DFT results

| formula | space group | system | theory | remark | result | experimental value |
|---|---|---|---|---|---|---|
| CsZn4BiAs2 | P4/mmm | -1% uniaxial strain along [001] | HISS | doubtful | calculated band gap 0.32 eV | - |
| Zn2ScGa3O8 | R-3m | - | PBEsol | - | mean electron mass 0.26 electron masses | - |
| Ag2Fe2SeTe3 | No. 5 | - | HSE06 | not the ground state | volume 29.0 Å³ per atom | - |
| Zr2N | No. 141 | - | HSE12s+SOC | doubtful: it includes the strain energy of another functional's geometry | energy relative to the P42/mnm structure -1.35 meV/atom | - |
| GaRh3 | I4/mmm | - | r2SCAN | - | volume 13.7 Å³ per atom | - |
| SrRu2O6 | No. 162 | -4.5% biaxial strain in the (0001) plane, other dimensions held | LDA | - | energy relative to the unstrained cell 66.49 meV/atom; mean in-plane stress, positive in tension -19.50 GPa | - |
| Pt2S2ClF3 | P1 | - | vdW-DF3-opt1 | - | hole mass (harmonic mean over directions) 2.444 m_e | - |
| Nb3Ru2Cu | No. 123 | - | PET-MAD-S 1.6 (machine-learned potential) | - | lowest optical phonon at the zone centre (negative if imaginary) 87.08 cm⁻¹ | - |
| Ti3NbSi2 | No. 65 | - | PBEsol | - | resistivity at 300 K 49.0 μΩ cm | - |
| VMnZn | No. 107 | - | SCAN+rVV10 | - | energy of formation -0.02 eV per atom | - |
| TiTaWRh | No. 216 | - | PET-OMAD-S (machine-learned potential) | - | energy of formation -0.34 eV per atom | - |
| Ru2RhNiAl4 | Pmm2 | - | HSE06 | - | lowest optical phonon at the zone centre (negative if imaginary) 130.7 cm⁻¹ | - |
| Ga5AlSb6 | No. 146 | - | MACE-MPA-0 (machine-learned potential) | - | volume 29.7 Å³ per atom | - |
| ZrPtCoZn | I-4m2 | - | MS-B86bl | - | energy of formation -0.65 eV per atom | - |
| MnCo3 | No. 221 | - | r2SCAN | - | density of states within about 0.2 eV of the Fermi level 0.752 states/eV per atom; mean Fermi velocity 3.466 10⁵ m/s; spin polarisation near the Fermi level -59.35 %; largest spin moment on one atom 3.548 μB | Co0.75Mn0.25 (alloy, Fm-3m): ordered moment 0.6 μB (for Co, average moment) |
| AgZnPO4 | I-4 | - | HSE06 | - | calculated smallest direct gap 4.338 eV; hole mass (harmonic mean over directions) 3.809 m_e; shear modulus (Hill average) 21.64 GPa; Young's modulus (Hill average) 59.19 GPa; elastic constant C11 105.3 GPa; elastic constant C12 54.44 GPa | - |
| scheelite-type strontium tungstate | - | - | CHGNet 0.3.0 (machine-learned potential) | - | volume 15.3 Å³ per atom | - |
| Ba2CdB2O6 | No. 12 | - | PBEsol | - | static permittivity 12.9 | - |
| Cs3AgF6 | P-1 | at 4 GPa | PBEsol | doubtful: the cells may be in different spin or electronic states, so their differences needn't come from the stated change | lowest optical phonon at the zone centre (negative if imaginary) 54.01 cm⁻¹ | - |
| ordered Sr0.5Ca0.5O2 | No. 5 | +1.5% biaxial strain in the (001) plane | PET-OMat-S (machine-learned potential) | - | lowest optical phonon at the zone centre (negative if imaginary) 124.9 cm⁻¹; mean lattice thermal conductivity at 300 K 4.231 W/(m K); mean lattice thermal conductivity at 300 K with a single isotope of each element 4.245 W/(m K) | - |
| CdBePH | No. 156 | - | PET-OMAD-S (machine-learned potential) | - | energy of formation 0.08 eV per atom | - |
| pyrite-type zinc peroxide | - | +0.5% biaxial strain in the (110) plane | r2SCAN | - | lowest optical phonon at the zone centre (negative if imaginary) 130.9 cm⁻¹; mean electronic relative permittivity 3.794; long-wavelength refractive index (mean over directions) 1.948 | - |
| Be2Al2Si2P5N | No. 1 | -3.6% uniaxial strain along [100], other dimensions held | r2SCAN | - | energy relative to the unstrained cell 13.92 meV/atom; uniaxial stress, positive in tension -7.949 GPa | - |
| ScIr2RhB2 | Cmmm | - | HSE06 | - | calculated band gap 0.00 eV | - |
| Cu2ZnSnSeS3 | No. 8 | - | PBEsol | - | density of states within about 0.4 eV of the Fermi level 0.170 states/eV per atom; shear modulus (Hill average) 28.71 GPa; Young's modulus (Hill average) 76.52 GPa; highest zone-centre vibration of the computed cell 309.7 cm⁻¹; energy of mixing from Cu2ZnSnS4 and Cu2ZnSnSe4 in the P-42m structure 4.808 meV/atom; Poisson's ratio (Hill average) 0.333 | - |
| CsNaMg2P2 | No. 99 | - | PET-MAD-S 1.6+D3(BJ) (machine-learned potential) | - | lowest optical phonon at the zone centre (negative if imaginary) 73.77 cm⁻¹ | - |
| Ti2GaN | R-3m | - | HSE06 | - | volume 12.8 Å³ per atom | - |
| epsilon1-copper germanide | - | -1.5% uniaxial strain along [001] | HSE06 | - | density of states within about 0.2 eV of the Fermi level 0.197 states/eV per atom; energy relative to the unstrained cell 1.049 meV/atom; uniaxial stress, positive in tension -1.702 GPa | - |
| Ti4IrAg | No. 123 | - | r2SCAN | - | resistivity times mean free path, ρλ (along c) 27.12 10⁻¹⁶ Ω m² | - |
| TiAl | Pmma | - | PET-OMAD-S (machine-learned potential) | without LO-TO splitting | top optical phonon 429 cm⁻¹ | - |
| wurtz-stannite AgCd2GaSe4 | No. 31 | - | MACE-MPA-0 (machine-learned potential) | - | lowest optical phonon at the zone centre (negative if imaginary) 31.50 cm⁻¹ | - |
| TiSiC2 | R3m | - | HSEsol | - | calculated band gap 2.06 eV | - |